DFT results

PBE run on Au₂Ga₂In (No. 194) finished: computed E_gap = 0.00 eV
PBEsol run on Mo₃TaW₂ (No. 35) finished: computed E_gap = 0.00 eV
HSE06@PBE run on GaAl2N3 (Cmc21), (100) surface, 9.4 Å film finished: computed E_gap = 3.94 eV [expt.: GaAl2N3 (alloy, P63mc): band gap 4.87 eV (film, optical transmittance and reflectance)]
HSE06 run on SrPbTiSnO6 (R3m) finished: computed E_gap = 4.33 eV
HSE06 run on BiSbS3 (R3m), sheet, 1 layer finished: computed E_gap = 1.44 eV
HSE06@PBE run on BAs (P3m1), sheet, 1 layer finished: computed E_gap = 1.19 eV [expt.: bulk BAs (zincblende, F-43m): band gap 1.83 eV (single crystal, UV-Vis transmission)]
PBE run on Ir₆Ru (No. 12) finished: computed E_gap = 0.00 eV
HSE06@PBE run on CLi (No. 71), (100) slab, 7.3 Å thick film finished: computed E_gap = 4.83 eV
RPBE+D3 run on BiSb₃Se₂Te₄ (No. 8), 2D form, 2L finished: computed E_gap = 0.43 eV
HSE06@PBE run on β-Ga2O3 (C2/m) finished: computed E_gap = 4.09 eV [expt.: band gap 4.9 eV (direct)]
HSE06 run on rock salt sodium bromide (No. 225), (110) slab, 6.3 Å thick film finished: computed E_gap = 4.58 eV [expt.: bulk NaBr (NaCl structure, Fm-3m): band gap 7.5 eV (approximate value)]
PBE run on ordered Sn₀.₅Ge₀.₅Se₀.₂₅Te₀.₇₅ (No. 8), (010) slab, 8.6 Å thick film finished: computed E_gap = 0.63 eV
TPSS run on AlCoO₃ (No. 148) finished: computed E_gap = 1.66 eV
r2SCAN+rVV10 run on zinc chloride (No. 166), 2D form, 4L finished: computed E_gap = 4.96 eV
r2SCAN run on hcp titanium, (0001) slab, 4.6 Å thick film finished: computed E_gap = 0.00 eV [expt.: bulk Ti (P63/mmc): band gap 0 eV (a metal, no gap)]
HSE06@PBE run on BaF₈PbSn₂ (No. 12), 2D form, 2L finished: computed E_gap = 5.03 eV
HSE06@PBE run on ordered GaTe₀.₅Se₀.₅ (No. 186), 2D form, 2L finished: computed E_gap = 1.59 eV [expt.: GaTe0.5Se0.5 (alloy, monoclinic, C2/m): band gap 1.8 eV (nanostructure, photoluminescence)]
r2SCAN run on Ga2Te5 (I4/m) finished: computed E_gap = 1.28 eV [expt.: Ga2Te5 (I4/m): smallest direct gap 1.36 eV (film, optical absorption corrected for scattering)]
HSE06@PBE run on P₂S₆Sn (No. 146), 2D form, 2L finished: computed E_gap = 2.12 eV [expt.: bulk P2S6Sn (layered rhombohedral R3): band gap 2.3 eV (single crystal, UV-Vis-NIR transmission)]
HSE06 run on ordered GeS₀.₂Se₀.₂Te₀.₆ (No. 8), (010) slab, 4.1 Å thick film finished: computed E_gap = 1.44 eV
RPBE run on rock-salt YBi (Fm-3m), (001) surface, 9.5 Å film finished: computed E_gap = 0.00 eV [expt.: bulk YBi (Fm-3m): band gap 0 eV (metallic, no gap)]
PBE0@PBE run on tantalum pentoxide (No. 65), (010) slab, 19.7 Å thick film finished: computed E_gap = 3.47 eV [expt.: bulk Ta2O5 (phase not stated): band gap 4.0 eV (approximate)]
PBEsol run on GeN₈Si₄Zr (No. 216) finished: computed E_gap = 2.87 eV
rSCAN run on aluminum (No. 225), (111) slab, 13.8 Å thick film finished: computed E_gap = 0.00 eV [expt.: bulk Al (Fm-3m): band gap 0 eV (a metal, no gap)]